Calculations on ZrMoS4 in P-6m2, no. 187 with rev-vdW-DF2 yield a V/N of 20.1 Å3/atom.

Calculations on LiCuGa2S4 in C2, no. 5 with PET-OMat-S (machine-learned potential) yield a V/N of 19.6 Å3/atom.

Calculations on Li4AuCuSb2 in R3m, no. 160 (+3% biaxial strain in the (0001) plane) with optB88-vdW yield a V/N of 18.2 Å3/atom.

Calculations on NaLiTe2 in P63/mmc with LDA yield a V/N of 26.2 Å3/atom.

Calculations on PdSe in P63/mmc, no. 194 (-1% uniaxial strain along [0001]) with r²SCAN yield a V/N of 18.4 Å3/atom. In the lab, unstrained PdSe (P42/mbc) shows a volume of 19.50 Å³/atom (153 K, diffraction).

Calculations on ordered Si0.5Ge0.5 in Cm, no. 8 (+1.5% uniaxial strain along [100]) with Tersoff (force field) yield a V/N of 23.5 Å3/atom.

Calculations on ordered NiGe0.5Si0.5 in Pmn21, no. 31 (-1.5% biaxial strain in the (001) plane) with GGA-PBE yield a V/N of 12.8 Å3/atom.

With MACE-MPA-0 (machine-learned potential), we obtain for TiCu in P-6m2, no. 187 a V/N of 14.5 Å3/atom. Experiment gives TiCu (P4/mmm) a volume of 14.08 Å³/atom (diffraction).

With PET-OMat-S (machine-learned potential), we obtain for Li2Pt7Pd7 in C2, no. 5 (+0.5% biaxial strain in the (001) plane) a V/N of 15.1 Å3/atom.

With EAM (force field), we obtain for AgMg in R-3m, no. 166 (remark: doubtful: it relaxed to a cell whose proportions differ from the given one's by over 8%) a V/N of 19.5 Å3/atom. In the lab, AgMg (Pm-3m) shows a volume of 18.00 Å³/atom (diffraction).

With GGA-PBE, we obtain for AgCuIn4 in I422, no. 97 a V/N of 21.8 Å3/atom.

With MACE-MPA-0 (machine-learned potential), we obtain for HfZrTaO6 in P-3m1, no. 164 (P-3m1 order with 0% unlike pairs) a V/N of 10.9 Å3/atom.

Calculations on HfWMo2N4 in P2/m, no. 10 (+1.5% biaxial strain in the (100) plane) with r²SCAN yield a V/N of 10.6 Å3/atom.

With GGA-PBEsol, we obtain for MgSc4P4O in P-43m a V/N of 18.5 Å3/atom.

With PET-OMat-S (machine-learned potential), we obtain for Fe3PtNi in P4mm, no. 99 (+0.8% uniaxial strain along [001]) a V/N of 12.5 Å3/atom.

Calculations on LaYAl2O6 in R32, no. 155 (-1% uniaxial strain along [0001]) with MACE-MPA-0 (machine-learned potential) yield a V/N of 10.7 Å3/atom.

Calculations on TiAl in P4/nmm (-1.5% uniaxial strain along [100]) with GGA-PBEsol yield a V/N of 16.0 Å3/atom.

With r²SCAN, we obtain for CaF2-type PtGa2 a V/N of 17.4 Å3/atom. In the lab, it shows a volume of 17.21 Å³/atom (diffraction).

With GGA-PBE, we obtain for chalcopyrite CdSnP2 a V/N of 26.6 Å3/atom.

With Stillinger-Weber (force field), we obtain for HgZn2SeTe2 in P3m1, no. 156 (at 4 GPa) a V/N of 26.3 Å3/atom.

With GGA-PBEsol, we obtain for SnPbSi in Cm a V/N of 31.0 Å3/atom.

With PET-OMAD-S (machine-learned potential), we obtain for Li2HfMoO6 in C2, no. 5 (-0.8% biaxial strain in the (010) plane) a V/N of 11.9 Å3/atom.

Calculations on ZrTi3O8 in C222 with GGA-PBE yield a V/N of 12.4 Å3/atom.

Calculations on CdZnSeTe in R3m, no. 160 with PET-MAD-S 1.6 (machine-learned potential) yield a V/N of 28.7 Å3/atom.

Calculations on PdNiSi2 in Pmn21, no. 31 (-0.5% biaxial strain in the (100) plane) with SevenNet-l3i5 (machine-learned potential) yield a V/N of 13.6 Å3/atom.

Calculations on hexagonal CdSe with LDA yield a V/N of 27.3 Å3/atom. In experiments on it, the volume is 28.05 Å³/atom (diffraction).

Calculations on rhombohedral LiNbO3 in R3c, no. 161 (started as Cc) with MACE-MPA-0 (machine-learned potential) yield a V/N of 11.2 Å3/atom. In experiments on LiNbO3 (R3c), the volume is 10.62 Å³/atom (293 K, diffraction).

Calculations on Ru2AuGa in P4/mmm, no. 123 with GGA-PBEsol yield a V/N of 14.4 Å3/atom.

Calculations on Ba3SrSn4O12 in Pmm2 with GGA-PBEsol yield a V/N of 13.8 Å3/atom.

With vdW-DF-C09, we obtain for SnMoS4 in P-6m2, no. 187 (+2.4% biaxial strain in the (0001) plane) a V/N of 20.2 Å3/atom.

With EAM (force field), we obtain for W2PtNi in Pmmm, no. 47 (+1% biaxial strain in the (001) plane) a V/N of 15.4 Å3/atom.

With PBE+D3(BJ), we obtain for AuSbS2 in C2/m (at 2 GPa) a V/N of 19.8 Å3/atom.